DFT results

## cubic Co4 Si7 Sn1 (P4̄3m, cubic)
GFN1-xTB (tight binding) results
volume per atom: 13.9 Å³/atom

## Lu2CrO6 (I-42m)
HSE06 results
volume per atom: 12.9 Å³/atom

## trigonal O1 Sc2 Ti6 (P3̄m1, trigonal)
LDA results
volume per atom: 15.9 Å³/atom

## cubic Li₃Sb
rMS-RPBEl results
volume per atom: 17.9 Å³/atom
expt.: volume = 17.75 Å³/atom (diffraction)

## trigonal Ba1 O8 Si2 Sr2 Zn1 (P3̄m1, trigonal), (112̄0) biaxial strain, ε = -2.25%
PET-OMat-S+D3(BJ) (machine-learned potential) results
volume per atom: 13.0 Å³/atom

## monoclinic Br2 S2 Zr1 (C2/m, monoclinic)
HSE06+D3 results
volume per atom: 27.2 Å³/atom

## tetragonal Cd2 Ge1 La1 Sn1 (I4mm, tetragonal)
PET-OMat-S (machine-learned potential) results
volume per atom: 25.5 Å³/atom

## Ca4TeSeF4 (Cmmm)
PET-OMAD-S (machine-learned potential) results
volume per atom: 18.0 Å³/atom

## monoclinic Al1 In3 P2 Sb2 (Pm, monoclinic)
HSE06 results
volume per atom: 28.4 Å³/atom

## orthorhombic Fe1 Ni2 Pt1 (F222, orthorhombic)
HSE06 results
volume per atom: 12.7 Å³/atom

## Na2GeBrCl3 (Amm2)
PET-OMat-S (machine-learned potential) results
volume per atom: 27.3 Å³/atom

## monoclinic Au1 K1 Mg1 Se2 (P2/c, monoclinic)
PBEsol results
volume per atom: 26.8 Å³/atom

## Al5PAs2Sb2 (Imm2)
r2SCAN results
volume per atom: 24.8 Å³/atom

## tetragonal Al1 Pd2 Ta1 (P4/mmm, tetragonal), (001) biaxial strain, ε = +1%
HISS+SOC results
volume per atom: 15.1 Å³/atom

## V3Cr2W7 (Immm), +2.4% biaxial strain in the (100) plane
PET-OMAD-S (machine-learned potential) results
volume per atom: 14.6 Å³/atom

## Cr2Ni (Fmmm)
HSEsol results
volume per atom: 10.5 Å³/atom

## GaAl6P6As (R3m)
PET-MAD-S 1.6 (machine-learned potential) results
volume per atom: 20.8 Å³/atom

## orthorhombic Al3 Cu2 Ni1 (Imma, orthorhombic)
EAM (force field) results
volume per atom: 16.6 Å³/atom

## tetragonal Ir1 Rh1 Sc1 Si2 (I4̄m2, tetragonal)
r2SCAN-L results
volume per atom: 15.6 Å³/atom

## tetragonal Br2 Li1 Rb1 (P4/nmm, tetragonal)
BEEF-vdW results
volume per atom: 32.6 Å³/atom
expt.: Br2 Li1 Rb1 (Cmcm): volume = 31.56 Å³/atom (diffraction)

## trigonal Ge1 In1 Sb1 (P3m1, trigonal)
r2SCAN results
volume per atom: 26.0 Å³/atom

## tetragonal Ag2 Ge1 Te4 Zn1 (I4̄2m, tetragonal)
r2SCAN+SOC results
volume per atom: 30.7 Å³/atom

## hexagonal Ni2 Sb1 Sn1 (P6̄m2, hexagonal)
PET-OMat-S (machine-learned potential) results
volume per atom: 17.4 Å³/atom

## tetragonal Hg3 Mg3 S4 Se2 (P4mm, tetragonal)
PBEsol results
volume per atom: 20.0 Å³/atom